Calculations on Ga1 Li1 Pt1 Zr1 (No. 216) ((001) plane strained biaxially by +3%) with PET-MAD-S 1.6 (machine-learned potential) yield a volume of 16 Å³/atom.
With r2SCAN+D3(BJ), we obtain for Hf1 S6 Ti1 Zr1 (No. 149) a volume of 21 Å³/atom.
With PET-MAD-S 1.6 (machine-learned potential), we obtain for ordered HgS$_{0.5}$Te$_{0.5}$ (No. 156) a volume of 31 Å³/atom.
With HSE06 hybrid DFT, we obtain for Cd1 Cu2 S2 Se2 Sn1 (No. 5) ((001) plane strained biaxially by +0.75%) a volume of 23 Å³/atom.
Calculations on Br4 In1 K3 (No. 139) ((001) plane strained biaxially by +3.6%) with PET-OMat-S (machine-learned potential) yield a volume of 40 Å³/atom.
With r2SCAN meta-GGA, we obtain for ordered In$_{0.25}$Al$_{0.75}$N (No. 38) ((001) plane strained biaxially by +1.5%) a volume of 12 Å³/atom.
With PET-OMAD-S (machine-learned potential), we obtain for Al2 Mg1 Ni1 (No. 63) a volume of 15 Å³/atom.
With PET-OMAD-S (machine-learned potential), we obtain for Ag2 K1 Na1 Se2 (No. 164) a volume of 24 Å³/atom.
With PET-MAD-S 1.6 (machine-learned potential), we obtain for N2 Zr3 (No. 166) (4.5 GPa) a volume of 15 Å³/atom.
With PET-OMat-S (machine-learned potential), we obtain for chalcopyrite CaGeN$_{2}$ a volume of 14 Å³/atom.
Calculations on C2 Sc3 (No. 167) with HSE06 hybrid DFT yield a volume of 15 Å³/atom.
With HSE06 hybrid DFT, we obtain for C4 Ca1 N4 S4 Sn1 (No. 5) a volume of 19 Å³/atom.
With PET-OMat-S (machine-learned potential), we obtain for In6PSb5 (C222) (at 2 GPa) a volume of 33 Å³/atom.
Calculations on Si2 Ta2 Ti1 Zr1 (No. 12) with DFT (PBEsol) yield a volume of 16 Å³/atom.
Calculations on Cu2 Ni3 Y1 (No. 191) with WC yield a volume of 13 Å³/atom.
With HSE06 hybrid DFT, we obtain for Co1 Pt1 Si1 (No. 216) a volume of 13 Å³/atom.
With PET-OMat-S (machine-learned potential), we obtain for gallium orthophosphate (GaPO$_{4}$) (No. 82) a volume of 16 Å³/atom. In the lab, GaPO4 (P3121) shows a volume of 12.60 Å³/atom (173 K, diffraction).
With DFT (PBEsol), we obtain for Hf1 Mg2 O8 Sn1 Zn2 (No. 12) a volume of 12 Å³/atom.
Calculations on Cr5 Ru3 (No. 123) with r2SCAN meta-GGA yield a volume of 12 Å³/atom.
With SevenNet-l3i5 (machine-learned potential), we obtain for C1 Hf3 Si1 (No. 221) a volume of 17 Å³/atom.
With optB88-vdW, we obtain for Zr6C2O (P-31m) a volume of 17 Å³/atom.
With PET-OMAD-S (machine-learned potential), we obtain for PbSi2Ge3 (P3m1) a volume of 24 Å³/atom.
With DFT (PBEsol), we obtain for N3 Sr3 Ta1 (No. 63) a volume of 20 Å³/atom.
With HSE06 hybrid DFT, we obtain for ordered GaP$_{0.6}$Sb$_{0.4}$ (No. 160) (-0.8% [11$\bar{2}$0] uniaxial strain) a volume of 23 Å³/atom.